Simulation summary

CoPS3 (P4mm, #99) / rev-vdW-DF2 / mean atomic volume: 17.8 A^3/atom
ordered AlP0.5As0.5 (Pmn21, #31) / r2SCAN meta-GGA / ΔEf: -0.69 eV per atom
chromium manganese oxide CrMnO4 (Cmmm, #65), [001] axis strained uniaxially by +2.4% / DFT-LDA / electronic DOS in a window of about ±0.2 eV centered on the Fermi energy: 0.794 states/eV per atom / spin polarisation near the Fermi level: -22.96 % / largest local spin magnetic moment μ_spin: 2.777 μB
AsNbPTa (Imm2, #44), strained +2.25% in shear between [001] and [010] / GGA-PBEsol / ⟨dNN⟩: 2.535 Å / minimum distance from Nb to its nearest neighbors: 2.511 Å / longest Nb–neighbour distance in the first coordination sphere: 2.591 Å
lead tin telluride PbSnTe2 (R-3m, #166) / GGA-PBEsol (remark: doubtful: the gap is so narrow that the bands may be inverted) / hole effective mass (harmonic mean over directions): 0.057 mₑ [expt.: Pb0.50Sn0.50Te (alloy, NaCl type, Fm-3m): hole mass 0.385 m_e (4.5e+20 carriers per cm³, 77 K, susceptibility mass, p-type, Drude fit, infrared reflectivity)]
rock-salt niobium monocarbide (Fm-3m, #225) / DFT-LDA (remark: doubtful) / ν (Hill average): 0.221 / polycrystalline longitudinal elastic wave velocity vl: 8.931 km/s [expt.: Poisson's ratio 0.22 (experiment of Brown et al. 1966)]
ordered AlP0.5Sb0.5 (P4/mmm, #123), pressure: 3 GPa / GGA-PBEsol / change in cell volume: -3.374 %
perovskite sodium zinc fluoride, (001) biaxial strain, ε = -3% / r2SCAN meta-GGA / E(ε) − E(0): 10.08 meV per atom / mean in-plane stress (negative in compression): -4.670 GPa
ordered In0.25Ga0.75Se (P3m1, #156) / PET-MAD-S 1.6+D3(BJ) (machine-learned potential) / min. optical phonon freq. at Γ (imag. as negative): 12.53 cm⁻¹
lead hafnium titanium oxide Pb2HfTiO6 (P4mm, #99), (001) biaxial strain, ε = +0.8% / MACE-MPA-0 (machine-learned potential) / E(ε) − E(0): 0.914 meV per atom / mean in-plane stress (negative in compression): 1.392 GPa
Co-Ni-Cu compound CoNi2Cu2 (R3m, #160) / PET-OMat-S (machine-learned potential) / min. optical phonon freq. at Γ (imag. as negative): 74.66 cm⁻¹
wurtzite AlN (P63mc), +3.6% shear strain between [0001] and [11-20] / PW91 / electron effective mass: 0.29 mₑ